* Al₂C₂Hf₃V [P3m1]: MACE-MPA-0 (machine-learned potential) bulk modulus B_0 146 GPa
* NV₂Zr [P4/nmm]: PET-OMAD-S (machine-learned potential) bulk modulus B_0 201 GPa
* ordered Mg₀.₈Zn₀.₂Se [I4/m]: GGA-PBEsol bulk modulus B_0 67 GPa
* Al₂AsGa₂Sb₃ [P3m1]: HSE bulk modulus B_0 58 GPa
* O₆SiSnZn₂ [R3]: GGA-PBEsol bulk modulus B_0 163 GPa
* Ca2VO3 [C2/m]: r²SCAN bulk modulus B_0 139 GPa
* ilmenite-type calcium metaplumbate: SevenNet-0 (machine-learned potential) bulk modulus B_0 97 GPa
* CuIn₂PSe₂ [I-4m2]: PET-OMAD-S (machine-learned potential) bulk modulus B_0 61 GPa
* Al₂Co₃Zn [P4/mmm]: PET-OMat-S (machine-learned potential) bulk modulus B_0 170 GPa
* cinnabar-type HgSe [P3221]: r²SCAN bulk modulus B_0 16 GPa [experiment: HgSe (F-43m): bulk modulus = 48.3 GPa]
* ordered Sn₀.₇₅Ge₀.₂₅S₂ [C2]: GGA-PBEsol bulk modulus B_0 14 GPa
* Ti2RhPtPb2 [P-6m2]: r²SCAN bulk modulus B_0 145 GPa
* As₂CaMgSr [Cmc2₁]: GGA-PBEsol bulk modulus B_0 43 GPa
* AlGa₃PSb₃ [Cm]: GGA-PBEsol bulk modulus B_0 58 GPa
* CoPtSi₄ [P4/mmm]: SevenNet-0 (machine-learned potential) bulk modulus B_0 147 GPa
* FeB-type LaSi [Pnma]: GGA-PBEsol bulk modulus B_0 74 GPa
* CdPbSTe [R3m]: r²SCAN bulk modulus B_0 26 GPa
* IrNiSn₄ [R-3m]: GGA-PBEsol bulk modulus B_0 109 GPa
* CaRu₂Zr₂ [I4/mmm]: GGA-PBEsol bulk modulus B_0 110 GPa
* Fe2Co3Si [P-3m1]: GGA-PBEsol bulk modulus B_0 219 GPa
* C₃Mo₃Ti₂W [P3m1]: PET-OMAD-S (machine-learned potential) bulk modulus B_0 231 GPa
* BaZnGa3 [I4mm]: PET-OMat-S (machine-learned potential) bulk modulus B_0 42 GPa
* FeSi [Pm-3m], at 12 GPa: PET-OMAD-S (machine-learned potential) bulk modulus B_0 299 GPa [experiment: FeSi (Pm-3m): bulk modulus = 225 GPa (powder, experimental equation of state to 67 GPa)]
* BaCuScTe₃ [P2₁/m]: PET-OMat-S (machine-learned potential) bulk modulus B_0 35 GPa
* GeLa₄PTe₂ [P2/m]: PET-OMat-S (machine-learned potential) bulk modulus B_0 57 GPa
* K2Sn2Se5S [P1]: GGA-PBEsol bulk modulus B_0 17 GPa
* HfSi₆Ti₂ [C222]: GGA-PBEsol bulk modulus B_0 151 GPa
* RhCuAl6 [Fm-3m]: LDA bulk modulus B_0 129 GPa
* Cs3RbNa2Sb2 [P3m1]: PET-OMAD-S (machine-learned potential) bulk modulus B_0 12 GPa
* NiV₂ [Fmmm]: GGA-PBEsol bulk modulus B_0 216 GPa
* AgHg2InSeS3 [Cm]: GGA-PBEsol bulk modulus B_0 58 GPa
* HfTiTa8Mo2 [P-1]: GGA-PBEsol bulk modulus B_0 194 GPa